First-principles data

NaBeBi in P63/mmc by PET-OMat-S+D3(BJ) (machine-learned potential) -> B0 35 GPa
Sc3InB4 (scandium indium boride) in #47 by OFR2 -> average volume per atom 12.8 Å³ per atom
Zr-Ti-Sn compound Zr2TiSn in #123 by optB88-vdW (remark: doubtful: the cell and its end members may not have kept one structure) -> alloy formation enthalpy from the Pm-3m parent compounds Ti3Sn and Zr3Sn 17.57 meV per atom
Ta-Nb-Rh compound Ta3Nb2Rh in #123 by DFT (PBEsol) (remark: without LO-TO splitting) -> highest-frequency Γ mode without LO–TO splitting 227 cm^-1
Na2YInI6 (sodium yttrium indium iodide) in #146 by DFT-LDA -> me* 0.93 m_e
LaPSeSr in #160, +1.6% (0001) biaxial strain by PET-MAD-S 1.6 (machine-learned potential) -> average volume per atom 30.0 Å³ per atom
Co-Al compound Co2Al5 in #12 by HISS -> calculated energy band gap 0.00 eV
Hf3ZnAl3Si2 in P-62m by PET-OMat-S (machine-learned potential) -> B0 126 GPa
ZrS (zirconium sulfide) in #109 by GFN1-xTB (tight binding) (remark: without LO-TO splitting) -> highest-frequency Γ mode without LO–TO splitting 237 cm^-1
Ba3In2As3P in C2, at 3 GPa by PET-OMat-S (machine-learned potential) -> average volume per atom 30.5 Å³ per atom
VIrSi (vanadium iridium silicide) in #216 by r2SCAN meta-GGA -> calculated minimum direct band gap 1.259 eV
IrCu in P4/nmm, on the lattice of AgCu by r2SCAN meta-GGA -> calculated energy band gap 0.00 eV
B2NP in #115, +3% biaxial strain parallel to (110), zero out-of-plane strain by RS-DDH -> calculated minimum direct band gap 2.155 eV
PRuSe in #14 by BLYP -> calculated energy band gap 0.25 eV
TlNbO3 (thallium niobium oxide) in #99 by DFT (PBEsol) (remark: doubtful: it relaxed to a cell whose proportions differ from the given one's by over 8%) -> lowest zone-center optical phonon frequency (negative if imaginary) 72.45 cm^-1
Ti3ZnN (titanium zinc nitride) in #194 by PBEsol+DMFT -> highest long-lived on-site d-electron moment in the paramagnetic (PM) phase 0.109 Bohr magnetons, largest unscreened (instantaneous) d-shell local moment 1.619 Bohr magnetons, quasiparticle mass enhancement 1.218
Na2In2Se3Te in C2 by HSE06 hybrid DFT -> average volume per atom 32.5 Å³ per atom
NaPSe2 in #166 by r2SCAN meta-GGA (remark: doubtful) -> hole conductivity effective mass (directional harmonic mean) 0.707 m_e
Al2InP2Sb in #156, +2.4% (0001) biaxial strain by vdW-DF2 -> electronic density of states near the Fermi level (within about 0.2 eV) 0.085 states/eV per atom, strain energy 9.542 meV per atom, half-trace of the in-plane stress tensor (compression negative) 2.313 GPa
alpha-GaN, uniaxial ε_[1-100] = +2.4%, ε⊥ = 0 by Tersoff (force field) -> strain energy 6.953 meV per atom, applied uniaxial stress (σ > 0 for tension) 8.047 GPa
LiPSe4Zn in #82 by DFT-LDA -> average volume per atom 23.1 Å³ per atom
AgCuGeTe4Zn in #82, -0.75% (001) biaxial strain by r2SCAN-L -> electronic density of states near the Fermi level (within about 0.2 eV) 0.084 states/eV per atom
YNbO4 (yttrium niobium oxide) in #13, 7.5 GPa by PET-OMAD-S (machine-learned potential) -> average volume per atom 11.5 Å³ per atom [lab value: YNbO4 (C2/c) at ambient pressure: volume 12.22 Å³/atom (diffraction)]
anatase (O2Ti) by r2SCAN meta-GGA -> calculated energy band gap 2.53 eV [lab value: band gap 3.2 eV (anatase)]
C2SbZnZr4 in #187, at the lattice parameters of Zr4SnC2Sb by r2SCAN meta-GGA -> electronic density of states near the Fermi level (within about 0.2 eV) 0.548 states/eV per atom
Nb-Au compound NbAu4 in #87, -1.6% [001] uniaxial strain by r2SCAN meta-GGA -> electronic density of states near the Fermi level (within about 0.2 eV) 0.911 states/eV per atom, strain energy 1.109 meV per atom, applied uniaxial stress (σ > 0 for tension) -0.964 GPa
Au3SnBiSb (gold tin bismuth antimonide) in #63 by r2SCAN meta-GGA -> crystal density 11.97 g/cm^3, average nearest-neighbour interatomic distance 2.837 Å, length of lattice vector a 5.767 Å, lattice constant b 17.34 Å, unit cell dimension c 5.774 Å, average distance from Sb to its 6 nearest neighbors 2.865 Å
Co6GeSi2Zn3 in #65, +2% biaxial strain parallel to (001), zero out-of-plane strain by DFT (PBEsol) -> electronic density of states near the Fermi level (within about 0.4 eV) 0.600 states/eV per atom, strain energy 11.59 meV per atom, half-trace of the in-plane stress tensor (compression negative) 7.873 GPa
Fr2ZnH4 in I4/mmm by r2SCAN meta-GGA -> lowest zone-center optical phonon frequency (negative if imaginary) -535.9 cm^-1, average high-frequency dielectric constant 4.489, isotropically averaged refractive index n(λ → ∞) 2.119
BaMgCu2P2 (barium magnesium copper phosphide) in #164, +1% biaxial strain parallel to (11-20), zero out-of-plane strain by DFT (PBEsol) -> calculated energy band gap 0.00 eV
Ga5N3P2 in #166 by r2SCAN+SOC -> average volume per atom 12.1 Å³ per atom
ordered Sn0.25Ge0.75O in #1 by rVV10 -> average volume per atom 17.5 Å³ per atom